First-principles data

PBE0 run on monoclinic ZrO2 [P21/c], Sc on Zr's site next to Si on Zr's site (remark: the host may rearrange around Sc_Zr–Si_Zr(+1)) finished: binding energy of the complex ((Sc_Zr–Si_Zr)¹⁺ from Sc_Zr⁰ + Si_Zr¹⁺, > 0 is attractive) = 0.30 eV
r2SCAN run on Sc3SbSe2 [C2/c, no. 15], (13-3) slab, top layer Sc3SbSe2, then Sc3SbSe2 finished: isotropic part of the surface stress tensor (positive for tension) = 1.4 N/m
r2SCAN with HSE06 band edges run on AuGaS2 [Cc], interstitial Ga, in the growth that favours it most finished: ΔEf(q = +3) with the Fermi energy at the VBM = 2.09 eV, ΔEf(q = +2) with the Fermi energy at the VBM = 1.91 eV, ΔEf(q = +1) with the Fermi energy at the VBM = 1.96 eV, ΔEf(q = 0) with the Fermi energy at the VBM = 3.88 eV, ΔEf(q = -1) with the Fermi energy at the VBM = 4.91 eV
HSE06 run on ZnInAsTe [R3m], Te vacancy (remark: further charges may be stable) finished: transition level (2+/0) above Ev = 0.76 eV, transition level (2+/0) below Ec = 0.26 eV
HSE06 run on rhombohedral aluminum trifluoride, vacant aluminum site (remark: further charges may be stable) finished: double acceptor level (1-/2-) above Ev = 3.88 eV, double acceptor level (1-/2-) below Ec = 6.64 eV, triple acceptor level (2-/3-) above Ev = 4.72 eV, triple acceptor level (2-/3-) below Ec = 5.80 eV
r2SCAN run on La3Ga5SnO14 [P321, no. 150], (10-10) slab, top layer O, then GaO, from the bulk band edges finished: electron affinity = 2.89 eV
r2SCAN with HSE06 band edges run on LaTa3O9 [Pnma], La vacancy finished: transition level (1+/1-) above Ev = 1.08 eV, transition level (1+/1-) below Ec = 3.21 eV, transition level (1-/3-) above Ev = 1.09 eV, transition level (1-/3-) below Ec = 3.20 eV
r2SCAN run on zinc-blende ZnTe, silicon diffusing interstitially, q=0 (remark: this method missed its lab check) finished: migration barrier in all three dimensions = 0.70 eV
RPA+ on r2SCAN's orbitals run on β-gallia, molybdenum diffusing interstitially, q=+4, unpaired electrons: 2 (remark: r2SCAN's barrier changed by +0.31 eV from the smaller supercell to the larger, so it may not be converged in the cell's size; In r2SCAN a form with the displaced host atom further from the guest, or the host further rearranged, lies up to 0.3 eV below the lowest compact form; this method missed its lab check) finished: energy barrier to migration along [0 0 1] = 1.36 eV
r2SCAN+U+rVV10 run on RbTiBr3 [P-1, no. 2], (001) slab, top layer RbBr, then 2 Br finished: surface energy = 0.17 J/m^2
r2SCAN run on CuP2 [P21/c], (100) surface, ending in Cu over P finished: surface energy = 0.51 J/m^2
r2SCAN+rVV10 with HSE06 band edges run on AgHg2AlTe4 [I-42m, no. 121], lanthanum on the mercury site, growth conditions most conducive to defect formation finished: defect formation energy E^f for a mid-gap Fermi level = 1.34 eV
r2SCAN run on hexagonal iron monogermanide [P6/mmm, no. 191], (10-10) slab, top layer FeGe, then Ge finished: electron work function = 4.47 eV
r2SCAN run on Y4PtS2 [Cmcm, no. 63], (001) slab, top layer half a layer of YPt, then Y finished: shift of the outer Y atoms toward the vacuum, relative to the slab midplane = -0.15 angstrom, shift of the outer Pt atoms toward the vacuum, relative to the slab midplane = -0.74 angstrom
r2SCAN+U run on dititanium trioxide [P-1, no. 2] finished: minimum Ti–O interatomic distance = 1.95 angstrom
r2SCAN run on LaAg2Si2 [I4/mmm, no. 139], (001) slab, top layer Si, then La finished: electron work function = 4.74 eV
r2SCAN run on HfSiO4 [I41/amd] finished: hull distance = 0.0 meV per atom, cohesive energy = 7.18 eV atom⁻¹, ρ_calc = 6.95 g/cm³, ΔHf (incl. SOC) = -3.448 eV atom⁻¹; vs observed: density 7 g/cm³ (tetragonal, 298 K), formation enthalpy -3.542 eV/atom (powder, 298 K, drop solution calorimetry)
HSE06 run on hexagonal La2O3 [P-3m1], Y on La's site next to Zr on La's site finished: metastable donor level (1+/0) above Ev = 4.80 eV, metastable donor level (1+/0) below Ec = 0.50 eV, metastable acceptor level (0/1-) above Ev = 4.72 eV, metastable acceptor level (0/1-) below Ec = 0.59 eV
r2SCAN+rVV10 with HSE06 band edges run on h-BN [P63/mmc], Ru on B's site, in the growth that favours it most finished: defect formation energy E^f for a mid-gap Fermi level = 5.96 eV
r2SCAN+rVV10 with HSE06 band edges run on CsGaSe3 [P2_1/c, no. 14], iodine on the selenium site, lattice site 4e (0.5, 0.67, 0.69), growth environment where the defect forms most readily (remark: further charges may be stable) finished: ΔEf(q = +1) with the Fermi energy at the VBM = 0.62 eV, ΔEf(q = 0) with the Fermi energy at the VBM = 1.93 eV, ΔEf(q = -1) with the Fermi energy at the VBM = 3.08 eV
HSE06 run on digallium trisulfide [Imm2, no. 44], (100) slab, top layer Ga2S3, then Ga2S3, from the bulk band edges finished: VBM depth below vacuum = 6.55 eV
r2SCAN run on In2F3 [C2/m], (100) surface, ending in In over F finished: surface energy = 0.12 J/m^2
r2SCAN with HSE06 band edges run on RbLaW2O8 [C2/m], W vacancy, site 4i at 0.3 0 0.07 finished: E_ZPL (hole capture, initial charge -3) = 2.88 eV, reorganisation energy λ for hole capture by a centre of charge -3 = 1.19 eV, luminescence peak if a centre of charge -3 captures a hole radiatively = 1.69 eV, emission FWHM at 300 K for hole capture in charge state -3 = 0.66 eV
r2SCAN with HSE06 band edges run on BaRh2Si9 [C2/c] finished: p-type pinning level above the valence band edge = -0.46 eV, n-type pinning energy below the conduction band minimum = -0.70 eV